First-principles data

With BEEF-vdW, we obtain for MgSc$_2$CSn (No. 123) a V/N of 18.3 Å^3/atom.
Calculations on ordered Hg$_{0.25}$Zn$_{0.75}$S$_{0.75}$Te$_{0.25}$ (No. 156) with PBEsol yield a V/N of 22.9 Å^3/atom.
Calculations on MnNiGe (No. 194) with MACE-MPA-0 (machine-learned potential) yield a V/N of 13.0 Å^3/atom.
With LDA, we obtain for Tl$_3$ClBr$_2$ (No. 164) a V/N of 32.4 Å^3/atom.
With WC, we obtain for Cu$_2$GeS$_2$Te (No. 44) a V/N of 20.9 Å^3/atom.
Calculations on V$_4$Fe$_5$Ga (No. 123) with r2SCAN (remark: doubtful) yield a V/N of 12.6 Å^3/atom.
Calculations on ordered Hf$_{0.5}$Zr$_{0.5}$Si (No. 123) with PET-MAD-S 1.6 (machine-learned potential) yield a V/N of 19.1 Å^3/atom.
Calculations on ordered CdS$_{0.5}$Te$_{0.5}$ (No. 160) with PET-OMat-S (machine-learned potential) yield a V/N of 31.0 Å^3/atom.
Experiment gives C2H2N2S2 (Pbca) at ambient pressure a volume of 14.53 Å³/atom (296 K, diffraction). Calculations on C2H2N2S2 (Pbca) (at 1.5 GPa) with rVV10 yield a V/N of 12.9 Å^3/atom.
With r2SCAN, we obtain for V2Sn (I4/mmm) a V/N of 15.7 Å^3/atom.
Calculations on PtHg4Cu3 (Pmmm) with PET-OMAD-S (machine-learned potential) yield a V/N of 16.1 Å^3/atom.
With LDA, we obtain for LuGaO$_3$ (No. 74) a V/N of 10.7 Å^3/atom.
Calculations on VNbTiRu$_3$ (No. 99) with PBEsol yield a V/N of 14.2 Å^3/atom.
Calculations on CdAl$_4$P$_4$S (No. 160) with PET-OMat-S (machine-learned potential) yield a V/N of 21.7 Å^3/atom.
In the lab, PtP2 (Pa-3) shows a volume of 15.40 Å³/atom (diffraction). With PBEsol, we obtain for pyrite-type PtP$_2$ a V/N of 15.4 Å^3/atom.
Calculations on BaAl$_2$SnO$_6$ (No. 123) (at 8 GPa) with PBEsol yield a V/N of 10.2 Å^3/atom.
With r2SCAN, we obtain for HfV$_2$N$_3$ (No. 11) a V/N of 9.8 Å^3/atom.
With SevenNet-l3i5 (machine-learned potential), we obtain for Nb3VO8 (Pmmm) (-2.4% uniaxial strain along [100]) a V/N of 11.9 Å^3/atom.
Calculations on NaAg2AlCl6 (R3) ((10-10)-plane biaxial strain: +1.6%) with PBEsol yield a V/N of 22.1 Å^3/atom.
Calculations on In$_4$NAsBi$_2$ (No. 156) with PBEsol yield a V/N of 28.9 Å^3/atom.
Calculations on TaCo$_3$Al$_2$ (No. 123) with r2SCAN yield a V/N of 12.1 Å^3/atom.
Calculations on NbAsO5 (P4/nmm) with PBEsol yield a V/N of 13.0 Å^3/atom.
With r2SCAN+D3(BJ), we obtain for ordered Ga$_{0.875}$Al$_{0.125}$S (No. 156) (+2% biaxial strain in the (0001) plane) a V/N of 22.2 Å^3/atom.
In experiments on CsAuTe (Pmma), the volume is 39.55 Å³/atom (diffraction). With N12, we obtain for CsAuTe (Cmcm) a V/N of 44.0 Å^3/atom.
Calculations on CdSnP$_2$ chalcopyrite with PBEsol yield a V/N of 25.1 Å^3/atom.
With r2SCAN, we obtain for Ba$_2$PbBi$_2$ (No. 36) a V/N of 41.5 Å^3/atom.
With HSE06, we obtain for BaPbHgO$_2$Br$_2$ (No. 8) a V/N of 25.6 Å^3/atom.
Calculations on SnSeO5 (C2/c) (at 6 GPa) with LAK yield a V/N of 13.2 Å^3/atom.
Calculations on In$_4$N$_3$P (No. 160) with PBEsol yield a V/N of 17.6 Å^3/atom.
Calculations on Cu4PbSiS4Se2 (Cm) (-1.2% biaxial strain in the (001) plane) with PBEsol yield a V/N of 19.5 Å^3/atom.
With MS-B86bl, we obtain for Mn5Ni (P-62m) a V/N of 10.3 Å^3/atom.
With r2SCAN+D3(BJ), we obtain for CaSbTe$_2$F (No. 129) a V/N of 26.5 Å^3/atom.